Computed values

Calculations on the (110) surface of chalcopyrite ZnSnAs2 (space group I-42d) (4.1 Å film) with DFT-PBEsol yield a calculated band gap of 0.86 eV. In the lab, bulk ZnSnAs2 (I-42d) shows a band gap of 0.7 eV (polycrystal, thermal gap from Arrhenius slope of high-temperature conductivity). With DFT (LDA), we obtain for a neutral sulfur-on-tellurium antisite (STe) (site 1 of 2) in ordered In0.25Ga0.75Te0.5S0.5 (space group P3m1, no. 156) (relative to the pure elements, supercell of 32 atoms) (remark: doubtful: it includes the strain energy of another functional's geometry) a defect formation enthalpy ΔHf of -0.79 eV. Calculations on a neutral vacancy on the oxygen sublattice (VO) in hexagonal La2O2S (periodic cell with 30 atoms) with DFT-PBEsol yield an average outward movement of the atoms coordinating the defect site of 0.099 Å and a maximum host-atom displacement Δr_max of 0.100 Å. With MS2, we obtain for a (100) film of Ba4Sr (about 11 Å thick ({210} on the underlying cubic axes), with Ca for the outermost Ba) an average DOS within approximately ±0.2 eV of the Fermi level of 1.148 states/eV per atom. With LDA+SOC, we obtain for TaMoS3Se (space group P3m1, no. 156) (remark: doubtful) an average DOS within approximately ±0.4 eV of the Fermi level of 0.342 states/eV per atom. With DFT-PBEsol, we obtain for a (010)-oriented ordered Hf0.5Ti0.5O2 surface (space group P21212, no. 18) (10.1 Å thick layer) an electron affinity of 3.91 eV. With DFT (LDA), we obtain for a (110) film of BP (approx. thickness 8 Å, Sb instead of the outermost P) a work function of 4.41 eV. Calculations on Tl2Ti2AsPSe10 (space group Cm) with DFT-HSE06 yield a calculated band gap of 1.26 eV.